First-principles data

Calculations on monoclinic Mg3Be3NiO8 (C2/m) with r2SCAN (remark: doubtful) yield an electron effective mass of 0.93 m_e.
Calculations on the (100) surface of TiCo2Al (Imm2) (9.2 Å film) with HISS yield a calculated band gap of 0.00 eV.
Calculations on Ga substituting for Ge in RbGeFBr2 (P21/m) (1 in 6) with PBEsol yield a substitution energy of 0.43 eV.
Calculations on rhombohedral Mg2SeTe (11-20) (R-3m) (8.0 Å film) with HISS yield a calculated band gap of 2.27 eV.
Calculations on a neutral I-on-Hf antisite in Cs2HfBrI5 (I4mm) (36-atom cell, from the pure elements) with PET-OMat-S (machine-learned potential) yield a formation energy of 6.36 eV.
With DD-RSH-CAM, we obtain for a niobium-for-yttrium substitution in M'-type yttrium orthotantalate (1 in 4) a calculated widest gap near the Fermi level of 3.238 eV, a calculated gap between filled and empty levels of 3.075 eV, a net spin moment of the cell of 2 μB and a largest spin moment on one atom of 1.579 μB. When YTaO4 (P2/c) is measured, the optical gap is 5.1 eV (at an unstated temperature, from absorption and luminescence, on a powder).
Calculations on tetragonal RuPt4Pd (110) (P4/mmm) (5.8 Å film) with PBEsol yield a surface energy of 2.41 J/m2.
With HSE06+D3(BJ), we obtain for a neutral missing selenium atom (site 5 of 8) in trigonal Hf4ZrSe8Te2 (P3m1) (45-atom cell, from the pure elements) (remark: doubtful: it includes the strain energy of another functional's geometry) a formation energy of 3.98 eV.
With MACE-MPA-0 (machine-learned potential), we obtain for the (101) surface of Mg4FeRh5 (P4/mmm) (9.0 Å film) a surface energy of 1.90 J/m2.
Calculations on the (010) surface of lapieite (CuNiSbS3) (7.4 Å film) with vdW-DF2 yield an ionization potential of 5.56 eV.
Calculations on ScAg3AsPO8 (Cm) with PBEsol yield a highest zone-centre vibration of the computed cell of 1039 cm⁻¹.
With PBEsol, we obtain for a neutral iodine-on-lithium antisite defect in rhombohedral LiNi2IO6 (R3) (40-atom cell) a largest shift of a host atom of 0.707 Å.